Formula & Symmetry & Case & Method & Volume [A^3/atom] & observed \\
\hline
rhombohedral La2AsTe & R-3m & - & PET-OMat-S (machine-learned potential) & 31.8 & - \\
cubic AuPt7 & Fm-3m & - & AM05 & 15.1 & - \\
tetragonal Ga2MgSe4 & P-42m & - & MS2 & 25.4 & - \\
Ca3As2P & P-62m & - & DFT (PBEsol) & 24.7 & - \\
SrAl4S7 & C2/c & - & DFT (r2SCAN) & 24.4 & - \\
tetragonal MgRuY2 & P4/mmm & - & revTPSS & 23.7 & - \\
Ti3In & P4/mmm & - & r²SCAN+SOC & 18.1 & - \\
rhombohedral TaTiCN & R-3m & - & DFT (PBEsol) & 10.2 & - \\
tetragonal Zn2Cu4Y & I4/mmm & (001) in-plane biaxial strain of +0.75% & DFT (PBEsol) & 14.3 & - \\
orthorhombic WVNb & Imma & - & r²SCAN+SOC & 16.2 & - \\
tetragonal CdKI2Br & P4/mmm & - & vdW-DF-cx & 37.9 & - \\
trigonal Sn2HfSc3C2 & P3m1 & - & SevenNet-l3i5 (machine-learned potential) & 18.3 & - \\
orthorhombic SrO2 & Immm & external pressure of 10 GPa & PET-MAD-S 1.6 (machine-learned potential) & 13.8 & SrO2 (I4/mmm) at ambient pressure: volume = 13.76 Å³/atom (diffraction) \\
tetragonal ordered MgSe0.2Te0.8 & I-4m2 & (001) in-plane biaxial strain of -2% & PBEsol+SOC & 31.4 & - \\
tetragonal Ga2SiS & I-42d & - & DFT (r2SCAN) & 21.5 & - \\
orthorhombic Sn4Ca2SeS5 & Cmmm & - & mBEEF & 25.1 & - \\